DFT (LDA) gives gallium vanadate (#63) a mean electronic relative permittivity of 4.450 and a long-wavelength refractive index (mean over directions) of 2.109.
PET-OMAD-S (machine-learned potential) gives InPS2Se2 (#1) (remark: without LO-TO splitting) a top optical phonon of 520 cm-1.
DFT-PBEsol predicts that NbMo3CN (Imm2) (remark: without LO-TO splitting) has a top optical phonon of 706 cm-1.
LAK predicts that LaLuP2 (#166) has a density of states within about 0.2 eV of the Fermi level of 0.035 states/eV per atom.
N12 predicts that Hf2ZrTiO8 (#65) has an energy of formation of -3.32 eV/atom.
DFT-r2SCAN predicts that ordered Hf0.5Ti0.5O2 (#12) has a volume of 12.8 Å³/atom.
DFT (LDA) predicts that V2CGe (#194) (pressure: 3 GPa) has a volume of 11.1 Å³/atom.
DFT-r2SCAN gives zinc gallate (#74) an energy of formation of -1.95 eV/atom.
DFT-r2SCAN predicts that RuB (Immm) has a density of 9.039 g/cm³, a mean distance to the nearest neighbour of 1.968 Å, a lattice constant a of 2.918 Å, a lattice constant b of 4.938 Å, a lattice constant c of 5.707 Å and a shortest distance from Ru to another atom of 2.128 Å.
rev-vdW-DF2 predicts that orthorhombic silicon diselenide has a volume of 27.7 Å³/atom. Experimentally, it has a volume of 28.25 Å³/atom (diffraction).
rev-vdW-DF2 predicts that Mg2SeI2 (#164) has an energy of formation of -1.34 eV/atom.
DFT-PBEsol gives ordered Ga0.5Al0.5Sb (#26) an energy of formation of -0.11 eV/atom.
DFT-PBEsol predicts that NiAuPb2 (#164) (under biaxial strain of -3.6% in the (10-10) plane, other dimensions fixed) has a density of states within about 0.2 eV of the Fermi level of 0.515 states/eV per atom, a mean Fermi velocity of 7.399 10⁵ m/s, an energy relative to the unstrained cell of 38.98 meV/atom and a mean in-plane stress, positive in tension of -8.880 GPa.
PET-OMat-S+D3(BJ) (machine-learned potential) predicts that CuAlCOCl4 (P-1) (-1% uniaxial strain along [100]) has a volume of 22.7 Å³/atom. Measurements on unstrained CuAlCOCl4 (P-1) find a volume of 24.41 Å³/atom (298 K, diffraction).
DFT-HSE06 gives Y3Ga2InN6 (#12) (remark: without LO-TO splitting) a top optical phonon of 681 cm-1.
PET-MAD-S 1.6 (machine-learned potential) gives CuO (P3m1) (remark: without LO-TO splitting) a top optical phonon of 449 cm-1. As measured, CuO (monoclinic tenorite, C2/c) has a highest zone-centre phonon of 633.5 cm⁻¹ (powder, in situ Raman).
DFT-PBEsol predicts that La3NOSeS (#8) has a volume of 22.7 Å³/atom.
PET-MAD-S 1.6 (machine-learned potential) gives SnZn3TeSe3 (#6) an energy of formation of -0.59 eV/atom.
PET-MAD-S 1.6 (machine-learned potential) gives Cd3ZnSe3Te (#6) an energy of formation of -0.73 eV/atom.
DFT-PBEsol gives Ag2ScAlO4 (#164) (superlattice, 1/1 stacking) a static permittivity of 11.9.
TM predicts that HfZrCu4 (F-43m) has a volume of 14.4 Å³/atom.
rVV10 gives IBr3 (#2) (pressure: 3 GPa) (remark: without LO-TO splitting) a top optical phonon of 209 cm-1.
GW (G0W0 from r2SCAN) gives KRbMg2Bi2 (#99) a calculated smallest direct gap of 1.250 eV.
MACE-MPA-0 (machine-learned potential) gives Hf3CO2 (#71) (constrained to the Hf3CN2 lattice) a lowest optical phonon at the zone centre (negative if imaginary) of 47.49 cm⁻¹.